Calculated properties

Compound & observed & Theory & Mean atomic volume [Å³ per atom] \\
\hline
cubic K$_2$SiF$_6$ & volume 14.95 Å³/atom (298 K, diffraction) & r2SCAN & 14 \\